Calculated properties

PBE predicts that a (100)-oriented surface of PtTiSi2 (space group Pmn21, no. 31) (film thickness 6.1 Å) has an E_surf of 1.1 J m⁻². PBE predicts that a (001)-oriented surface of face-centered cubic Tc (film thickness 21.3 Å) has an average nearest-neighbor distance of 2.693 Å, a slab thickness between the outermost nuclei of 19.12 Å and a shortest interatomic contact of 2.626 Å. CHGNet 0.3.0 (machine-learned potential) gives the (010) surface of NiTi (space group P21/m) (6.0 Å film) an E_surf of 1.3 J m⁻². LDA gives TaHfS2Se2 (space group P2/m, no. 10) (remark: doubtful: it includes the strain energy of another functional's geometry) an E_form of -1.3 eV per atom. PBE predicts that Cs2O (space group R-3m) has a length of lattice vector a of 4.264 Å and a c lattice constant of 22.42 Å. In experiments on it, a = 4.28 Å (C19 (CdCl2 type)). PBE gives NaYbS2 (space group R-3m) a length of lattice vector a of 3.914 Å, a c lattice constant of 20.00 Å, a volumetric mass density of 4.884 g/cm3, an average nearest-neighbor distance of 2.759 Å and a shortest interatomic contact of 2.706 Å. As measured, it has a = 3.902, c = 19.91 Å (α-NaFeO2 type, X-ray diffraction). LDA predicts that a (11-20)-oriented surface of Al2O3 (space group R3m, no. 160) (film thickness 9.0 Å) has a conduction band minimum below the vacuum level of 3.6 eV. Measurements on Al2O3 (phase not stated) find an electron affinity of 1.92 eV. HSE06@PBE predicts that a 2D form of GaSe (space group P-6m2, no. 187) (N = 2 layers) has an E_vac − E_VBM of 5.8 eV. Experimentally, GaSe (P-6m2) has an ionisation energy of 5.4 eV (ultraviolet photoemission in ultrahigh vacuum). MACE-MPA-0 (machine-learned potential) predicts that the (100) surface of SrPd2Ge2 (space group I4/mmm) (6.5 Å film) has an E_surf of 0.8 J m⁻². r2SCAN predicts that V3Al3C4O4 (space group Pm, no. 6) has a DOS near E_F (about ±0.4 eV) of 0.193 states/eV per atom, a spin polarisation near the Fermi level of 65.31 % and a max. atomic spin moment m_s of 1.118 μ_B. HSE06@PBE predicts that AlGaIn2N4 (space group P3m1, no. 156) has a calculated band gap E_g of 1.5 eV. r2SCAN+rVV10 predicts that V substituting for Nb in NbSiAs (space group P4/nmm) (1 in 8) (remark: doubtful: it includes the strain energy of another functional's geometry) has a substitution energy E_sub of 0.8 eV. BLYP gives a neutral O vacancy (V_O) in stishovite (SiO2) (24-site supercell) a calculated widest DOS gap near the Fermi level E_F of 3.720 eV and a calculated occupied-unoccupied gap of 3.720 eV. In experiments on undoped SiO2 (P42/mnm), the optical gap is 8.75 eV (single crystal, 290 K, optical absorption threshold). PBE gives the (110) surface of Co (space group Fm-3m) (11.2 Å film) a DOS near E_F (about ±0.2 eV) of 1.212 states/eV per atom, a spin polarisation near the Fermi level of -73.95 % and a max. atomic spin moment m_s of 1.834 μ_B. PBEsol predicts that a (110)-oriented surface of AlMoTi2 (space group Fm-3m, no. 225) (film thickness 11.1 Å) has a DOS near E_F (about ±0.2 eV) of 0.970 states/eV per atom. MEAM (force field) gives the (11-20) surface of NiCu (space group P-6m2) (6.2 Å film) an E_surf of 1.6 J m⁻².